Task: estimate the optB88-vdW result for W2IrPt (Cmmm).
Answer: cell volume per atom 15.3 Å³ per atom

Task: estimate the vdW-DF3-opt2 result for Hf2CuAl (Amm2).
Answer: cell volume per atom 17.7 Å³ per atom

Q: What does MACE-MPA-0 (machine-learned potential) give for Ti3MoSi2 (Fmm2) (+2% uniaxial deformation along [010])?
A: The cell volume per atom is 15.1 Å³ per atom.

Task: estimate the AM05 result for TiO2 (Pna21).
Answer: cell volume per atom 24.3 Å³ per atom
When TiO2 (P42/mnm) is measured, the volume is 10.41 Å³/atom (diffraction).

Task: estimate the HISS+SOC result for ordered InAs0.8Sb0.2 (I-4m2) (+0.8% uniaxial deformation along [001]).
Answer: cell volume per atom 29.1 Å³ per atom

Q: What does WC give for CdPb2S3 (Immm)?
A: The cell volume per atom is 24.0 Å³ per atom.

Task: estimate the r²SCAN result for Ag5In (C2/m).
Answer: cell volume per atom 18.0 Å³ per atom

Task: estimate the HSE06 result for Nb7Cr (Cmmm).
Answer: cell volume per atom 17.0 Å³ per atom

Q: What does r²SCAN+D3(BJ)-ATM give for AgAlO2 (P63/mmc)?
A: The cell volume per atom is 10.9 Å³ per atom.
Experiment gives it a volume of 11.09 Å³/atom (diffraction).

Task: estimate the r²SCAN result for CuSi (Immm) (under 10 GPa).
Answer: cell volume per atom 12.9 Å³ per atom

Task: estimate the PBEsol result for Ag2HgGaF6 (C2/m).
Answer: cell volume per atom 13.4 Å³ per atom

Q: What does rVV10 give for Cu2SiO3 (Cmc2_1) (under biaxial strain of +1.6% in the (100) plane)?
A: The cell volume per atom is 13.4 Å³ per atom.

Q: What does mBEEF give for HfNiBi (F-43m)?
A: The cell volume per atom is 19.4 Å³ per atom.

Q: What does PBEsol give for Ni2AuAg (Fm-3m)?
A: The cell volume per atom is 13.5 Å³ per atom.

Q: What does r²SCAN+D4 give for cubic InN (+1.2% uniaxial deformation along [111])?
A: The cell volume per atom is 15.6 Å³ per atom.
In the lab, unstrained InN (P63mc) shows a volume of 15.39 Å³/atom (diffraction).

Task: estimate the r²SCAN result for Mg4Mn4SnSi2Ge (I4mm).
Answer: cell volume per atom 18.0 Å³ per atom

Q: What does MACE-MPA-0 (machine-learned potential) give for Mg3Cd3Se2Te4 (P3m1) (-1% biaxial strain in the (0001) plane)?
A: The cell volume per atom is 32.8 Å³ per atom.

Task: estimate the HSE06 result for TaIrAu (Imm2).
Answer: cell volume per atom 16.1 Å³ per atom

Task: estimate the PBEsol result for CdPb2SSe2 (Cmc21).
Answer: cell volume per atom 26.8 Å³ per atom

Task: estimate the LDA result for Pb4CdS4Se (R3m).
Answer: cell volume per atom 24.3 Å³ per atom

Task: estimate the MACE-MPA-0+D3(BJ) (machine-learned potential) result for AgAl2S3I (Cm).
Answer: cell volume per atom 24.1 Å³ per atom

Task: estimate the PBEsol result for Mo6PtAl (Pm-3).
Answer: cell volume per atom 15.1 Å³ per atom

Q: What does optB88-vdW give for WTiSiC3 (P3m1)?
A: The cell volume per atom is 12.3 Å³ per atom.

Task: estimate the r²SCAN+SOC result for Ag2BiAsO6 (C2) (+1.2% uniaxial strain along [100]).
Answer: cell volume per atom 13.8 Å³ per atom

Q: What does MACE-MPA-0 (machine-learned potential) give for Sr2Zn3Al (P-6m2)?
A: The cell volume per atom is 25.6 Å³ per atom.

Task: estimate the PET-OMat-S (machine-learned potential) result for PbSiS2Se2 (C2).
Answer: cell volume per atom 30.9 Å³ per atom

Q: What does BEEF-vdW give for AlCu (P2_1/m)?
A: The cell volume per atom is 13.9 Å³ per atom.
When AlCu (C2/m) is measured, the volume is 14.03 Å³/atom (diffraction).

Task: estimate the AM05 result for ordered Cs0.5Rb0.5Li2Bi (Pmm2).
Answer: cell volume per atom 32.4 Å³ per atom

Q: What does SevenNet-0 (machine-learned potential) give for BaPb3Ga4O10 (P1)?
A: The cell volume per atom is 16.3 Å³ per atom.

Task: estimate the PET-OMat-S (machine-learned potential) result for NbWAl (Imma).
Answer: cell volume per atom 16.8 Å³ per atom

Task: estimate the LDA result for HfMoSe2Te2 (P3m1).
Answer: cell volume per atom 23.2 Å³ per atom

Q: What does PET-OMAD-S (machine-learned potential) give for WMo3 (Immm)?
A: The cell volume per atom is 15.4 Å³ per atom.